First-principles data

[PBEsol] rhombohedral LaCoO3, Ni incorporated on the Co sublattice, sublattice concentration 1/8: lattice constant a = 5.407 Å, lattice constant c = 12.91 Å, mean distance from the doped site to its 6 nearest neighbours = 1.945 Å, change in volume per atom = 0.898 %
[PBE] Ca3CTe (Pm-3m), Br incorporated on the Te sublattice, sublattice concentration 1/7: lattice constant a = 5.036 Å, mean distance from the doped site to its 12 nearest neighbours = 3.624 Å, change in volume per atom = 0.176 %
[PBEsol] Bi2Sb2S3Te3, sheet: lattice constant a = 4.101 Å, lattice constant b = 7.121 Å, height between the outermost atoms = 7.268 Å
[PBE] SiTiN2 (R-3m), Mo incorporated on the Ti sublattice, sublattice concentration 1/7: lattice constant a = 2.777 Å, lattice constant c = 15.67 Å, mean distance from the doped site to its 6 nearest neighbours = 2.247 Å, change in volume per atom = 0.552 %
[PBEsol] MoPt2Si3 (Pmc2_1), Ge incorporated on the Si sublattice (next to 1 Mo, 5 Pt and 2 Si), sublattice concentration 1/12: lattice constant a = 3.489 Å, lattice constant b = 9.175 Å, lattice constant c = 5.487 Å, mean distance from the doped site to its 8 nearest neighbours = 2.620 Å, change in volume per atom = 0.665 %
[r2SCAN] ThPd2Si2 (I4/mmm): lattice constant a = 4.217 Å, lattice constant c = 10.03 Å
[PBE] ordered Mg0.5Zn0.5O (P-4m2), In incorporated on the Mg sublattice, +2% equibiaxial strain parallel to (001), In doping level 25%: lattice constant a = 3.350 Å, lattice constant c = 4.628 Å, mean distance from the doped site to its 4 nearest neighbours = 2.130 Å, change in volume per atom = 5.027 %
[PBEsol] hexagonal GaP: lattice constant a = 3.831 Å, lattice constant c = 6.316 Å [experimental value: GaP (P63mc): a = 3.842, c = 6.335 Å (nanostructure, synchrotron X-ray diffraction)]
[PBEsol] LiBO2 (I-42d), Si substituting for B, 1 in 8: lattice constant a = 4.252 Å, lattice constant c = 6.758 Å, mean distance from the doped site to its 4 nearest neighbours = 1.724 Å, change in volume per atom = 6.428 %
[PBE] KBiF6 (Ia-3): lattice constant a = 10.66 Å [experimental value: a = 10.34 Å (diffraction)]
[PBE] γ-TiCu: lattice constant a = 3.123 Å, lattice constant c = 5.907 Å, density = 6.421 g/cm³, mean distance to the nearest neighbour = 2.603 Å, shortest distance between two atoms = 2.568 Å [experimental value: a = 3.11, c = 5.89 Å (γ, B11); TiCu (amorphous): density = 6.25 g/cm³]
[PBE+D3(BJ)] NbMo3Se8 (Imm2), W incorporated on the Mo sublattice (site 2 of 2), sublattice concentration 1/6: lattice constant a = 3.314 Å, lattice constant b = 25.15 Å, lattice constant c = 5.742 Å, mean distance from the doped site to its 6 nearest neighbours = 2.536 Å, change in volume per atom = 0.189 %